AgZrPd2 (space group P63/mmc)
functional: optPBE-vdW
remark: without LO-TO splitting
ω$_{max}$(Γ): 204 cm^-1

W3Co3Al2 (space group R32)
functional: EAM (force field)
remark: without LO-TO splitting
ω$_{max}$(Γ): 310 cm^-1

tetragonal Ni3 Se4 V1 (space group P-42m)
functional: GGA-PBEsol
remark: without LO-TO splitting
ω$_{max}$(Γ): 337 cm^-1

Pb3SnZn2Te6 (space group P3m1)
functional: PET-OMat-S (machine-learned potential)
remark: without LO-TO splitting
ω$_{max}$(Γ): 142 cm^-1

Ag3TlGa2Te6 (space group I-4)
functional: GGA-PBEsol
remark: without LO-TO splitting
ω$_{max}$(Γ): 203 cm^-1

tetragonal Pt3 Ru1 Si4 Sr2 (space group P-4m2)
functional: HSE
remark: without LO-TO splitting
ω$_{max}$(Γ): 373 cm^-1

cubic Cu1 Fe7 (space group Fm-3m)
functional: SevenNet-l3i5 (machine-learned potential)
remark: without LO-TO splitting
ω$_{max}$(Γ): 275 cm^-1

tetragonal Cu1 Nb1 Ru1 (space group I4mm)
functional: GGA-PBEsol
remark: without LO-TO splitting
ω$_{max}$(Γ): 243 cm^-1

hexagonal Au1 Mn3 Ti2 (space group P6$_{3}$/mmc)
functional: r²SCAN
remark: without LO-TO splitting
ω$_{max}$(Γ): 350 cm^-1

rhombohedral Cr3 Ru1 V2 (space group R-3m)
functional: MACE-MPA-0 (machine-learned potential)
remark: without LO-TO splitting
ω$_{max}$(Γ): 314 cm^-1

trigonal Co4 Cu5 Pt1 (space group P3m1)
functional: MACE-MPA-0 (machine-learned potential)
remark: without LO-TO splitting
ω$_{max}$(Γ): 236 cm^-1

orthorhombic Ge2 Ta1 Ti2 V1 (space group Immm)
functional: MACE-MPA-0 (machine-learned potential)
remark: without LO-TO splitting
ω$_{max}$(Γ): 279 cm^-1

Ir8Ge (space group I4/mmm)
functional: SevenNet-l3i5 (machine-learned potential)
remark: without LO-TO splitting
ω$_{max}$(Γ): 191 cm^-1

tetragonal Co1 Mo1 Ru3 Ti3 (space group P4mm)
functional: MACE-MPA-0 (machine-learned potential)
remark: without LO-TO splitting
ω$_{max}$(Γ): 321 cm^-1

hexagonal Po1 Zr1 (space group P6$_{3}$/mmc), under uniaxial strain of +1.5% in the [1-100] direction
functional: PET-MAD-S 1.6 (machine-learned potential)
remark: without LO-TO splitting
ω$_{max}$(Γ): 163 cm^-1

orthorhombic In1 Pd4 Sn1 (space group Cmmm)
functional: PET-OMat-S (machine-learned potential)
remark: without LO-TO splitting
ω$_{max}$(Γ): 179 cm^-1

YZn2Al (space group P63/mmc)
functional: PET-MAD-S 1.6 (machine-learned potential)
remark: without LO-TO splitting
ω$_{max}$(Γ): 294 cm^-1

TaB3 (space group R-3m)
functional: PET-OMat-S (machine-learned potential)
remark: without LO-TO splitting
ω$_{max}$(Γ): 885 cm^-1

monoclinic C$_{2}$H$_{8}$N$_{4}$O$_{3}$ (space group P2$_{1}$/c), at 1.5 GPa
functional: rVV10
remark: without LO-TO splitting
ω$_{max}$(Γ): 3406 cm^-1

orthorhombic Ni5 Ti1 (space group Cmmm)
functional: GGA-PBEsol
remark: without LO-TO splitting
ω$_{max}$(Γ): 282 cm^-1

orthorhombic Al1 Cu2 Rh1 (space group Pmm2)
functional: GGA-PBEsol
remark: without LO-TO splitting
ω$_{max}$(Γ): 339 cm^-1

cubic magnesium iron hydride (space group Fm-3m)
functional: BLYP
remark: without LO-TO splitting
ω$_{max}$(Γ): 1936 cm^-1
observed: highest zone-centre phonon = 1873 cm⁻¹ (Raman and inelastic neutron scattering)

VPd5Si (space group P4/mmm)
functional: PET-OMat-S (machine-learned potential)
remark: without LO-TO splitting
ω$_{max}$(Γ): 356 cm^-1

MnCo3Te2Se2 (space group Cmm2)
functional: GGA-PBEsol
remark: without LO-TO splitting
ω$_{max}$(Γ): 311 cm^-1